Computed values

KH8N3 [No. 20] by HSE06 → computed largest energy gap near the Fermi level 3.852 eV, computed highest occupied to lowest unoccupied eigenvalue gap 3.852 eV
tin(IV) sulfide [No. 141], arsenic at the sulfur position (As_S), 1 in 16 by r2SCAN0 → computed largest energy gap near the Fermi level 0.395 eV, computed highest occupied to lowest unoccupied eigenvalue gap 0.000 eV, max. atomic spin moment ms 0.311 Bohr magnetons [lab value: undoped SnS2 (P-3m1): band gap 2.28 eV (single crystal, XPS and inverse photoemission)]
CuAs3O8 [No. 12], phosphorus at the arsenic position (P_As) (6-fold site), 1 in 12 by HSEsol → computed largest energy gap near the Fermi level 1.306 eV, computed highest occupied to lowest unoccupied eigenvalue gap 1.306 eV
sodium tetrathiotantalate [No. 121] by HSE06 → computed largest energy gap near the Fermi level 3.812 eV, computed highest occupied to lowest unoccupied eigenvalue gap 3.812 eV
Ga7AlP6As2 [No. 35] by GGA-PBEsol → computed largest energy gap near the Fermi level 1.296 eV, computed highest occupied to lowest unoccupied eigenvalue gap 1.296 eV
Li2MnF5 [No. 2] by r2SCAN+rVV10 → computed largest energy gap near the Fermi level 1.865 eV, computed highest occupied to lowest unoccupied eigenvalue gap 1.865 eV
Hf3N2O3 [No. 36], phosphorus at the nitrogen position (P_N) (3-fold site), 1 in 8 by GGA-PBEsol → computed largest energy gap near the Fermi level 1.909 eV, computed highest occupied to lowest unoccupied eigenvalue gap 1.909 eV
Rb2PbTe2 [No. 72], neutral missing lead atom (V_Pb), 30-atom cell by r2SCAN+rVV10 → computed largest energy gap near the Fermi level 1.443 eV, computed highest occupied to lowest unoccupied eigenvalue gap 0.190 eV
K2CuBr3 [No. 62] by HSE06 → computed largest energy gap near the Fermi level 3.636 eV, computed highest occupied to lowest unoccupied eigenvalue gap 3.636 eV
CaAl2S2Se2 [Cccm], neutral Al interstitial, 56-atom cell by evGW0@r2SCAN → computed largest energy gap near the Fermi level 2.173 eV, computed highest occupied to lowest unoccupied eigenvalue gap 1.968 eV
NaScAs2O7 [No. 5], neutral missing oxygen atom (V_O) (site 1 of 4), 33-atom cell by HSE06 → computed largest energy gap near the Fermi level 3.971 eV, computed highest occupied to lowest unoccupied eigenvalue gap 3.971 eV
RbLuO2 [No. 194], neutral missing oxygen atom (V_O), 32-atom cell by DD-RSH-CAM → computed largest energy gap near the Fermi level 3.915 eV, computed highest occupied to lowest unoccupied eigenvalue gap 2.589 eV
GaAl2BP4 [No. 156] by DD-PBE0 → computed largest energy gap near the Fermi level 1.425 eV, computed highest occupied to lowest unoccupied eigenvalue gap 1.425 eV
Ba6Ni5O15 [No. 155], germanium at the nickel position (Ge_Ni) (site 3 of 3), 1 in 5 by TASK → computed largest energy gap near the Fermi level 0.575 eV, computed highest occupied to lowest unoccupied eigenvalue gap 0.575 eV
NiVO4 [Imma], Sn substituting for V, 1 in 6 by M08-HX (remark: doubtful: the moment doesn't fit the electron count, so bands are partly filled on this k-mesh) → computed largest energy gap near the Fermi level 0.405 eV, computed highest occupied to lowest unoccupied eigenvalue gap 0.000 eV, net spin magnetization integrated over the cell 2 Bohr magnetons, max. atomic spin moment ms 1.176 Bohr magnetons
MgCdS2 [No. 59], arsenic at the sulfur position (As_S) (next to 4 Cd and 2 Mg), 1 in 16 by TASK → computed largest energy gap near the Fermi level 1.985 eV, computed highest occupied to lowest unoccupied eigenvalue gap 0.000 eV